| crystal | space group | system | method | remark | result | experiment |
|---|---|---|---|---|---|---|
| CsCl-type YZn | - | under 6 GPa | DFT-LDA | - | mean density of states in a window of roughly ±0.2 eV centred on EF 1.166 states/eV per atom; average vF 2.782 10⁵ m/s; direction-averaged ωp 4.100 eV; mean ρ0 × λ over crystal directions 9.565 10⁻¹⁶ Ω m² | - |
| ordered Mg0.125Zn0.875S | P3m1 | +3% (0001) biaxial strain | DFT (PBE) | - | volume per atom 21.4 A^3/atom | - |
| NiFe | Cm | -1% biaxial strain in the (001) plane | PET-OMat-S (machine-learned potential) | - | volume per atom 11.1 A^3/atom | unstrained NiFe (P4/mmm): volume = 11.49 Å³/atom (diffraction) |
| ZrAsBr | - | freestanding sheet, biaxially strained in plane by +4% | DFT (PBE) | - | avg. NN distance rNN 2.738 Å; separation of the outermost nuclei along the surface normal 3.114 Å; shortest center-to-vertex distance in the Zr coordination polyhedron 2.637 Å; distance from zirconium to the furthest atom in its first coordination sphere 2.941 Å | - |
| NaFe4Sb12 skutterudite | - | +1.5% (001) biaxial strain | DFT (PBE) | - | volume per atom 23.5 A^3/atom | - |
| lead vanadium nitride PbVN2 | R-3m | under 4 GPa | RPBE | doubtful | mean density of states in a window of roughly ±0.2 eV centred on EF 0.339 states/eV per atom | - |
| CsCl-type PtMn | - | under 10 GPa | DFT (PBE) | - | net magnetization 2.22 μB per atom | - |
| α-NaAlO2 | - | - | DFT (PBE) | - | computed bandgap 4.74 eV | - |
| Sn2Si2CGe3 | Amm2 | uniaxially strained by +0.5% along [010] | DFT (PBEsol) | - | volume per atom 21.3 A^3/atom | - |
| Pb2CGe | P3m1 | - | DFT (PBEsol) | - | theoretical density 8.491 g/cm3; avg. NN distance rNN 2.428 Å; cell length a 4.044 Å; c-axis lattice parameter 27.57 Å; Pb-site bond distance averaged over the first neighbor shell 2.439 Å | - |
| Mg7Li intermetallic | P-6m2 | - | vdW-DF-C09 | - | mean density of states in a window of roughly ±0.2 eV centred on EF 0.385 states/eV per atom | - |
| TiTaMo | Imma | +5.4% shear strain between [100] and [001] | EAM (force field) | - | strain-induced change in total energy 13.35 meV/atom; τ 4.465 GPa | - |